Within PBEsol, potassium trisulfide (K2S3) (space group Cmc2_1) ((001) biaxial strain, ε = +1.5%) is found to have an atomic volume of 26.6 Å³ per atom. Experiment gives unstrained K2S3 (Cmc21) a volume of 27.08 Å³/atom (diffraction).
zinc-blende boron phosphide was studied in PBEsol, where its atomic volume equals 11.6 Å³ per atom. Experiment gives it a volume of 11.77 Å³/atom (diffraction).
BiVSe4 (space group Cm) (under an applied pressure of 2 GPa) was studied in PBE+D3(BJ), where its atomic volume equals 22.2 Å³ per atom.
Na2YAgBr6 (space group Fm-3m) was studied in PBEsol, where its atomic volume equals 32.9 Å³ per atom.
Within PET-OMAD-S (machine-learned potential), Mo3AlC2 MAX phase ((0001) biaxial strain, ε = -1.2%) is found to have an atomic volume of 12.0 Å³ per atom.
Within LAK, copper (Cu) (under an applied pressure of 1.5 GPa) is found to have an atomic volume of 12.0 Å³ per atom. In experiments on Cu (Fm-3m) at ambient pressure, the volume is 11.81 Å³/atom (diffraction).
Within r2SCAN, TiO2 (space group Fd-3m) is found to have an atomic volume of 24.4 Å³ per atom. Experimentally, TiO2 (P42/mnm) has a volume of 10.40 Å³/atom (diffraction).
Na2SnSe3 (space group P-1) was studied in PBEsol, where its atomic volume equals 26.4 Å³ per atom.
L12 Ni3Fe (space group Pm-3m) (+0.8% biaxial strain in the (110) plane) was studied in EAM (force field), where its atomic volume equals 10.5 Å³ per atom. Measurements on unstrained Ni3Fe (Pm-3m) find a volume of 11.14 Å³/atom (diffraction).
Nb2WMo2 (space group I4/mmm) (under uniaxial strain of -1.5% in the [100] direction) was studied in PBE, where its atomic volume equals 16.5 Å³ per atom.
ordered Hf0.5Zr0.5N (space group C2/m) was studied in vdW-DF-cx, where its atomic volume equals 11.7 Å³ per atom.
ordered ZnS0.8Se0.2 (space group R3m) was studied in Stillinger-Weber (force field), where its atomic volume equals 20.4 Å³ per atom.
PtPdSi (space group F-43m) (under uniaxial strain of +1.5% in the [001] direction) was studied in PET-MAD-S 1.6 (machine-learned potential), where its atomic volume equals 15.4 Å³ per atom.
Within PBEsol, CoPt2Ni2Si4 (space group P3m1) (under uniaxial strain of +0.5% in the [0001] direction) is found to have an atomic volume of 13.8 Å³ per atom.
ordered In0.5Ga0.5Sb (space group P3m1) was studied in PET-OMat-S+D3(BJ) (machine-learned potential), where its atomic volume equals 32.0 Å³ per atom.
ordered In0.5Al0.5P (space group P-4m2) (under uniaxial strain of +0.5% in the [110] direction) was studied in PBE, where its atomic volume equals 23.4 Å³ per atom.